Q: What does HSE06 hybrid DFT give for trigonal CrRhF6 in P-31c (in the unit cell of CuRhF6)?
A: The largest atomic spin magnetic moment is 2.858 Bohr magnetons.

Q: What does DFT (PBEsol) give for tetragonal Pr2Zr2O5S2 in I4/mmm?
A: The largest atomic spin magnetic moment is 1.897 Bohr magnetons.

Q: What does DFT (PBEsol) give for tetragonal KGdRu2O6 in P4/mmm (remark: doubtful)?
A: The largest atomic spin magnetic moment is 6.764 Bohr magnetons.

Q: What does mBEEF give for Cr3Rh13 in Amm2 (at 4 GPa) (remark: doubtful)?
A: The largest atomic spin magnetic moment is 2.604 Bohr magnetons.

Experiment gives BiFeO3 (R3c) an ordered moment of 3.9 μB (for Fe, give or take 0.2, including the spin that spreads onto neighbouring oxygen, at 5 K, by inelastic neutron scattering, on a single crystal).
Q: What does DFT-LDA give for rhombohedral BiFeO3 in R3c (+6.75% shear strain between [1-100] and [0001])?
A: The largest atomic spin magnetic moment is 3.823 Bohr magnetons.

Q: What does HSE06 hybrid DFT give for rhombohedral GaCoF6 in R-3 (uniaxial [0001] strain of +1.5%)?
A: The largest atomic spin magnetic moment is 3.343 Bohr magnetons.

Task: estimate the r2SCAN meta-GGA result for Na3CrH6 in C2/m (-0.5% biaxial strain in the (001) plane).
Answer: largest atomic spin magnetic moment 2.979 Bohr magnetons, median energy of optical transitions 6.774 eV, elastic strain energy 0.138 meV/atom and ⟨σ∥⟩ (tension positive) -0.337 GPa

Task: estimate the HSE06 hybrid DFT result for trigonal AgNiRhCl6 in P-31m (in the unit cell of KNiRhCl6).
Answer: largest atomic spin magnetic moment 1.641 Bohr magnetons

Task: estimate the HSE06 hybrid DFT result for Magnéli phase V8O15 (uniaxial [010] strain of +0.75%).
Answer: largest atomic spin magnetic moment 1.418 Bohr magnetons

Q: What does HSE06 hybrid DFT give for rhombohedral MnTiCl6 in R-3?
A: The largest atomic spin magnetic moment is 4.573 Bohr magnetons and the median energy of optical transitions is 7.290 eV.

Task: estimate the HSE06 hybrid DFT result for rhombohedral Mn3MoO6 in R-3.
Answer: largest atomic spin magnetic moment 4.079 Bohr magnetons and median energy of optical transitions 2.315 eV

Task: estimate the rev-vdW-DF2 result for monoclinic Na2InNiF8 in P2/m (in the unit cell of Ag2InNiF8).
Answer: largest atomic spin magnetic moment 0.799 Bohr magnetons

Q: What does r2SCAN meta-GGA give for inverse Heusler Mn2CoAl in F-43m?
A: The largest atomic spin magnetic moment is 3.536 Bohr magnetons.

Task: estimate the r²SCAN0 result for PdNiF6 in R-3 (spins up-up-down-down).
Answer: largest atomic spin magnetic moment 1.785 Bohr magnetons and total energy relative to the ferromagnetically initialised calculation -2.837 meV per Ni atom

Measurements on Mn2O3 (Pbca) find an ordered moment of 3.5 μB (for Mn, 2 K, neutron powder diffraction).
Task: estimate the LAK result for Mn2O3 in Ia-3.
Answer: largest atomic spin magnetic moment 3.871 Bohr magnetons

Q: What does HSE06 hybrid DFT give for trigonal Li2ReCl6 in P-31m (remark: not the ground state)?
A: The largest atomic spin magnetic moment is 2.142 Bohr magnetons.

Measurements on CrCl2 (distorted rutile, Pnnm) find an ordered moment of 3.86 μB (for Cr).
Task: estimate the DFT-LDA result for orthorhombic CrCl2 in Cmc2_1 (remark: not the ground state).
Answer: largest atomic spin magnetic moment 3.356 Bohr magnetons

Task: estimate the DSH result for rhombohedral TlAgMnSnI6 in R3.
Answer: largest atomic spin magnetic moment 4.680 Bohr magnetons and median energy of optical transitions 6.162 eV

Task: estimate the r²SCAN+rVV10 result for monoclinic C10H24N2NiO6 in C2 (pressure: 4 GPa).
Answer: largest atomic spin magnetic moment 1.673 Bohr magnetons

Task: estimate the DFT (PBEsol) result for rhombohedral YCr2AlO6 in R3 (R3 site ordering, fraction of unlike pairs = 50%) (remark: not the ground state).
Answer: largest atomic spin magnetic moment 2.549 Bohr magnetons and total energy with respect to the R3 configuration with 100% unlike-atom pairs -2.762 meV/atom

Q: What does HSE06 hybrid DFT give for Sn2CrTe6 in C2/m?
A: The largest atomic spin magnetic moment is 3.322 Bohr magnetons.

Q: What does HSE06 hybrid DFT give for monoclinic C14H24N2NiO15P4 in C2/c (-2% (001) biaxial strain)?
A: The largest atomic spin magnetic moment is 1.742 Bohr magnetons.

Q: What does HSE06 hybrid DFT give for tetragonal K2MoOCl5 in I4mm (uniaxial [100] strain of -2%)?
A: The largest atomic spin magnetic moment is 0.903 Bohr magnetons.

Measurements on unstrained Ba2LaRuO6 (P-1) find an ordered moment of 1.96 μB (powder, for Ru, neutron diffraction).
Task: estimate the HSE06 hybrid DFT result for rhombohedral Ba2LaRuO6 in R-3 (uniaxial [1-100] strain of +0.8%).
Answer: largest atomic spin magnetic moment 2.196 Bohr magnetons, elastic strain energy 0.049 meV/atom and uniaxial tensile stress (negative in compression) 0.648 GPa

Q: What does DFT (PBEsol) give for elpasolite Cs2KCrF6 (remark: doubtful: two programs disagree under PBEsol)?
A: The largest atomic spin magnetic moment is 2.791 Bohr magnetons.

Q: What does r2SCAN meta-GGA give for orthorhombic CaCu3O4 in Cmmm (uniaxial [010] strain of -1.5%)?
A: The largest atomic spin magnetic moment is 0.571 Bohr magnetons, the elastic strain energy is 2.803 meV/atom and the uniaxial tensile stress (negative in compression) is -4.987 GPa.

Task: estimate the r²SCAN+rVV10 result for C14H12CoN2O10 in P-1 (at 2 GPa) (remark: doubtful).
Answer: largest atomic spin magnetic moment 2.668 Bohr magnetons

Q: What does LMBJ give for orthorhombic LiMgFeO3 in Imm2?
A: The largest atomic spin magnetic moment is 4.089 Bohr magnetons.

Task: estimate the DFT (PBEsol) result for tetragonal CsNaMnCl4Br2 in I-4m2.
Answer: largest atomic spin magnetic moment 2.830 Bohr magnetons

Task: estimate the DFT (PBEsol) result for monoclinic Sr3CuRuO6 in C2/c (remark: doubtful).
Answer: largest atomic spin magnetic moment 1.459 Bohr magnetons

Task: estimate the r2SCAN meta-GGA result for tetragonal PbPr2Sc2O7 in I4/mmm (pressure: 2 GPa).
Answer: largest atomic spin magnetic moment 1.811 Bohr magnetons

As measured, Ba2LuRuO6 (Fm-3m) has an ordered moment of 2.06 μB (powder, for Ru, neutron diffraction).
Q: What does LAK give for double perovskite Ba2LuRuO6?
A: The largest atomic spin magnetic moment is 2.026 Bohr magnetons.